Calculated properties

SOGGA11 predicts that Ba4NiSbO8 (Cmmm) has a maximum spin magnetic moment on a single atom of 0.816 μB.

rev-vdW-DF2 predicts that a 2D form of CdCl2-type CoCl2 (3 layers) has a maximum spin magnetic moment on a single atom of 2.482 μB.

B3PW91 predicts that Sn substituting for Cr (site 1 of 2) in MnCr2TiSe6 (R3) (1 in 6) (remark: doubtful) has a maximum spin magnetic moment on a single atom of 4.393 μB.

HSE06 gives Li14Mn2O9 (P-3) a maximum spin magnetic moment on a single atom of 4.063 μB.

HSE06 gives GdScO3 (P21/m) a maximum spin magnetic moment on a single atom of 6.926 μB.

PBEsol predicts that K16BC15 (P2) has a maximum spin magnetic moment on a single atom of 0.165 μB.

EV93 gives wurtz-kesterite Li2CoSnS4 a maximum spin magnetic moment on a single atom of 2.387 μB.

HSE06 predicts that VOF(0 0 1) surface (P41212) (4.6 Å film) has a maximum spin magnetic moment on a single atom of 1.649 μB.

LDA predicts that Cs2MoOF5(1 0 0) surface (I4mm) (12.9 Å film) has a maximum spin magnetic moment on a single atom of 0.792 μB.

PBEsol gives LaFeF6 (Fm-3m) a maximum spin magnetic moment on a single atom of 4.062 μB.

HLE16 gives a rhenium substitutional on zinc (ReZn) in ZnMoO4 (P2/c) (1 in 4) (remark: doubtful: differences from other cells or methods may come from unequal k-meshes, smearings or other settings) a maximum spin magnetic moment on a single atom of 2.128 μB.

LDA+U gives hexagonal Gd2O3 (P-3m1) a maximum spin magnetic moment on a single atom of 6.859 μB.

r²SCAN predicts that PbCl2-type EuCl2(0 1 0) surface (8.8 Å film) has a maximum spin magnetic moment on a single atom of 6.923 μB.

PBEsol predicts that MnFeTi3O8 (Cm) (remark: not the ground state) has a maximum spin magnetic moment on a single atom of 3.926 μB.

SOGGA predicts that Sr2MnGe2O7 (P-421m) has a maximum spin magnetic moment on a single atom of 4.375 μB. Experimentally, it has an ordered moment of 3.99 μB (for Mn, 2.5 K, neutron powder diffraction).

HLE16 predicts that Ca8Y15PbO32 (R-3m) has a maximum spin magnetic moment on a single atom of 0.239 μB.

optPBE-vdW gives MnS2O6F2 (P-3) a maximum spin magnetic moment on a single atom of 4.537 μB.

revTPSS gives Mg2CoWO6 (R3) a maximum spin magnetic moment on a single atom of 2.574 μB.

HSE06 predicts that Sr3CaFePtO8 (Amm2) has a maximum spin magnetic moment on a single atom of 3.600 μB.

BEEF-vdW predicts that LiMnPO4 (Cmcm) (remark: not the ground state) has a maximum spin magnetic moment on a single atom of 4.544 μB. When LiMnPO4 (olivine, Pnma) is measured, the ordered moment is 5.2 μB (for Mn, neutron diffraction).

PBEsol gives the (101) surface of BaHo2PdO5 (P4/mbm) (4.3 Å film) a maximum spin magnetic moment on a single atom of 3.859 μB.

HISS predicts that neutral interstitial copper (Cu_{i}) in LaBSiO5 (P31) (24-atom cell) (remark: doubtful: the result may have an error that comes from the set-up or the analysis) has a maximum spin magnetic moment on a single atom of 0.089 μB.

r²SCAN gives PuOF (P4/nmm) a maximum spin magnetic moment on a single atom of 4.986 μB.

PBEsol+SOC gives Mg2NiO3 (P-3m1) a maximum spin magnetic moment on a single atom of 1.525 μB and a highest atom-resolved orbital moment mL in absolute value of 0.136 μB.

LDA gives a neutral germanium vacancy (VGe) (site 1 of 3) in SiGe (P-6m2) (36-atom cell) a maximum spin magnetic moment on a single atom of 0.001 μB.

mBEEF predicts that TlNiGaF6 (P312) has a maximum spin magnetic moment on a single atom of 1.762 μB.

HSE06 gives LiTl2TiCl6(10-10) surface (R-3) (8.0 Å film) a maximum spin magnetic moment on a single atom of 0.872 μB.

HSE06 predicts that the (001) surface of SrCoGe2O6 (C2/c) (5.3 Å film) (remark: doubtful: the result may have an error that comes from the set-up or the analysis) has a maximum spin magnetic moment on a single atom of 2.649 μB.

mBEEF gives CrAl (Pnma) (remark: doubtful) a maximum spin magnetic moment on a single atom of 2.511 μB.

r²SCAN gives the neutral nitrogen self-interstitial (N_{i}) in Sr3VN3 (Cmcm) (28-atom cell) (remark: doubtful: differences from other cells or methods may come from unequal k-meshes, smearings or other settings) a maximum spin magnetic moment on a single atom of 0.526 μB.

MS-PBEl predicts that wolframite-type NiMoO4 (P2/c) (remark: not the ground state) has a maximum spin magnetic moment on a single atom of 1.628 μB. Measurements on NiMoO4 (C2/m) find an ordered moment of 1.45 μB (for Ni, 1.5 K, neutron powder diffraction).

LDA predicts that Ti3Cr5 (Im-3m) (remark: doubtful: the smearing may have much effect on the result) has a maximum spin magnetic moment on a single atom of 0.000 μB.